[DFT (LDA)] zinc-blende CdTe(110) (F-43m), film 11.4 angstroms in thickness: surface formation energy = 0.35 J m-2
[DFT-PBEsol] L10 FeNi(110) (P4/mmm), film 7.0 angstroms in thickness: surface formation energy = 2.81 J m-2
[DFT-PBEsol] In3 La1 (Pm-3m), neutral point defect Vac_{In}, 32-atom cell, La-rich growth conditions (remark: doubtful: it includes the strain energy of another functional's geometry): E_f = 0.99 eV
[DFT-PBE] Ba3 Mo1 O8 Ti1 (R3m) (remark: doubtful): electron band mass = 3.96 m_e
[WC] C1 Ge1 Si1 Sn1 (R3m), neutral point defect Sn_{Si}, supercell of 28 atoms: DOS near EF (about ±0.4 eV) = 0.072 states/eV per atom
[DFT-PBE] TaNbAsP (Imm2), neutral Ta-on-Nb antisite, 36-atom cell, from the pure elements: E_f = 0.25 eV
[LDA (VWN)] Ba3 O2 Pb1 Sn1 Sr3 (P-4m2) (remark: doubtful: it includes the strain energy of another functional's geometry): ΔE_mix vs. P4/mmm Sr6PbSnO2 and P4/mmm Ba6PbSnO2 = 18.16 meV atom⁻¹
[SCAN] Ga2AlPAs2 (Cm): calculated band-gap energy = 1.65 eV
[HSE06@PBE] S3 Sb2 (C2/m), sheet, thickness 1 layer: calculated direct band gap = 1.985 eV; vs experiment: bulk S3 Sb2 (Pnma): smallest direct gap 1.72 eV (single crystal, direct, optical absorption)
[HSE06@PBE] Ta3N5 (Cmcm), (001) surface, 10.2 Å film: calculated direct band gap = 2.576 eV
[DFT-PBEsol] W4Re (R-3m), (0001) surface, 9.1 Å film: mean nearest-neighbour distance = 2.567 Å, geometric slab thickness excluding atomic radii = 7.657 Å, shortest interatomic contact = 2.485 Å
[DFT-PBEsol] Na2 Se3 (Cmc2_1): calculated direct band gap = 0.658 eV
[revPBE+D3] Bi2Te2Se (R-3m), sheet, 2 layers: ionization potential (IP) = 5.07 eV
[DFT-PBEsol] Co2 Fe1 P2 W1(100) (Pmn2_1), film 5.4 angstroms in thickness: magnetization M = 0.14 Bohr magnetons per atom
[DFT-PBE] Ni1 Pt1 Si2(010) (Pmc2_1), film 11.7 angstroms in thickness: mean nearest-neighbour distance = 2.334 Å, geometric slab thickness excluding atomic radii = 10.41 Å, shortest interatomic contact = 2.284 Å
[optB88-vdW] WMoS4, sheet: electron affinity χ = 5.81 eV
[PBE0@PBE] C3 Ca1 Cd2 N6(010) (C2/m), film 5.3 angstroms in thickness: ionization potential (IP) = 6.40 eV
[DFT-PBEsol] O2 Ru1(100) (P4_2/mnm), film 8.9 angstroms in thickness: WF = 5.65 eV; vs experiment: O2 Ru1 (P42/mnm): work function 5 eV (approximate, electrode)
[DFT-PBE] Ni1 Ti2 (Fm-3m), neutral point defect Ni_{Ti}, supercell of 24 atoms: DOS near EF (about ±0.4 eV) = 1.476 states/eV per atom
[r²SCAN+D3(BJ)-ATM] K1 Li4 Nb1 O5 (P-1), neutral point defect Li_{Nb}, pure-element reservoirs, 44-atom supercell (remark: doubtful: it includes the strain energy of another functional's geometry): E_f = 12.64 eV
[PET-MAD-S 1.6 (machine-learned potential)] ordered Sc0.6Al0.4N (R-3m): volume per atom = 10.1 Å³/atom
[DFT-PBEsol] rock-salt LaSe (Fm-3m): volume per atom = 27.3 Å³/atom; vs experiment: volume 27.82 Å³/atom (diffraction)
[PBE+D3] Mg2 O3 Zn1(001) (Immm), film 17.9 angstroms in thickness: electron affinity χ = 2.80 eV
[DFT (LDA)] Cu2 Se4 Sn1 Zn1 (I-42m), neutral point defect Vac_{Cu}, pure-element reservoirs, 32-atom supercell (remark: doubtful: it includes the strain energy of another functional's geometry): E_f = 0.78 eV
[PBE+D3(BJ)] Hg2 Mg4 Se3 Te3 (P3m1), neutral point defect Te_{Se} (site 1 of 3), pure-element reservoirs, 48-atom supercell (remark: doubtful: it includes the strain energy of another functional's geometry): E_f = 0.38 eV
[DFT-PBEsol] Al4 Cu1 Pt1(100) (I422), film 9.1 angstroms in thickness (remark: doubtful): DOS near EF (about ±0.2 eV) = 0.340 states/eV per atom
[DFT-HSE06] wurtzite CdO: calculated band-gap energy = 1.12 eV; vs experiment: CdO (phase not stated): band gap 0.84 eV (indirect)
[DFT-PBE] Bi1 Na1 S1 Se1 (R3m): lattice constant a = 4.147 Å, cell parameter along the c axis = 20.93 Å, density = 5.481 g/cc, mean nearest-neighbour distance = 2.912 Å, shortest interatomic contact = 2.877 Å
[DFT-PBEsol] GaAl5N6 (P31m), (10-10) surface, 14.1 Å film: electron affinity χ = 2.98 eV
[SCAN] Al2 As1 Ga1 P2 (Imm2): hole effective mass mh* harmonically averaged over directions = 0.291 m_e
[DFT (LDA)] wurtzite InSb(11-20), film 6.9 angstroms in thickness: electron affinity χ = 4.34 eV; vs experiment: InSb (F-43m): electron affinity 4.59 eV
[SevenNet-l3i5 (machine-learned potential)] C1 Si1 Sn1 Ti1 (P3m1): volume per atom = 18.7 Å³/atom